Simulation summary

At the r2SCAN level, MgLi4Ge2TeSe6 [Cc] shows a mass per unit volume of 3.79 g/cm³, an energy relative to the most stable decomposition products of 9 meV per atom and an E_coh per atom of 3.33 eV atom⁻¹.
At the r2SCAN level, Sc3V13C14 [R32] shows a magnetization M of 0.00 Bohr magnetons per atom.
According to r2SCAN+U, FeKGe2SiO8 [P-1] has a formation enthalpy of -2.18 eV atom⁻¹.
At the r2SCAN level, the (021) facet of Mo2N3 [Cm] shows a surface energy per unit area of 2.17 J m-2.
According to HSE06+D3, tetraarsenic trisulfide (As4S3) [Pnma] has a calculated min. direct gap of 2.52 eV, a mass per unit volume of 3.86 g/cm³ and an energy relative to the most stable decomposition products of 39 meV per atom. When it is measured, the density is 3.51 g/cm³ (dimorphite I).
At the r2SCAN level, the (11-20) facet of Rh2Ba3O9 [R-3c] shows a surface energy per unit area of 0.65 J m-2.
According to r2SCAN, Ba2BiO6P [Cmc21] has a V/N of 18.2 Å3/atom.
At the r2SCAN level, AlScB2O6 [C2/c] shows a rigidity modulus of 159 GPa and an elastic modulus (E) of 389 GPa.
According to r2SCAN, HfBeN2 [P3m1] has a calculated energy band gap of 2.44 eV.
According to r2SCAN, the (001) surface of Mn2Co2Ni2SnGe [Pmmm] has a surface energy per unit area of 1.92 J m-2.
According to r2SCAN, TiBi4Si2O12 [I-42d] has a V/N of 15.1 Å3/atom.
According to r2SCAN, Au2PtTi3BN2 [P-3m1] has a mass per unit volume of 11.67 g/cm³, an energy relative to the most stable decomposition products of 66 meV per atom, an E_coh per atom of 5.84 eV atom⁻¹ and a total DOS at the Fermi energy of 0.38 per eV per atom.
At the r2SCAN level, manganese mononitride (MnN) [Cm] shows a formation enthalpy of -0.57 eV atom⁻¹.
According to OFR2, IrPt14CuSi8 [P-42m] has a formation enthalpy of -0.67 eV atom⁻¹.
According to PBEsol, CoScSi [Pnma] has a magnetization M of 0.00 Bohr magnetons per atom.
At the r2SCAN+U level, VTaTiO6 [P42nm] shows a magnetization M of 0.00 Bohr magnetons per atom.
At the r2SCAN level, Zn3Au2Cu9Pd2Sb2 [P4mm] shows a mass per unit volume of 10.33 g/cm³, an energy relative to the most stable decomposition products of 51 meV per atom, an E_coh per atom of 3.43 eV atom⁻¹ and a total DOS at the Fermi energy of 0.30 per eV per atom.
According to r2SCAN, the (01-12) facet of Pt7Ni9 [R-3m] has a surface energy per unit area of 1.79 J m-2.
According to r2SCAN, MoTeO6 [P21/c] has a V/N of 12.1 Å3/atom.
According to r2SCAN, Mn8Si2B3 [Pmmn] (remark: the magnetic order is undecided) has a maximum local magnetic moment of 3.16 μB, a volume magnetization μ0M of 0.00 T, a modulus of the electron spin polarization P(EF) of 0.00 % and an energy gain of the FM state over the most stable alternative spin configuration of -3 meV per magnetic atom.
At the PBEsol ΔSCF, scaled to measurement level, Ta3GdO9 [P21/m] shows an est. first 4f-to-5d transition energy of Ce(III) in absorption of 3.32 eV.
At the r2SCAN level, CoFeMnSb [P21/m] shows a V/N of 14.8 Å3/atom.
According to r2SCAN+rVV10, Mg3Ca3Te2O12 [Ia-3d] has a mass per unit volume of 4.28 g/cm³, an energy relative to the most stable decomposition products of 22 meV per atom and an E_coh per atom of 5.11 eV atom⁻¹.
According to r2SCAN+U, MoV3CrO12 [C2] (remark: the magnetic order is undecided) has a maximum local magnetic moment of 2.38 μB, a volume magnetization μ0M of 0.17 T and an energy gain of the FM state over the most stable alternative spin configuration of 0.0 meV per magnetic atom.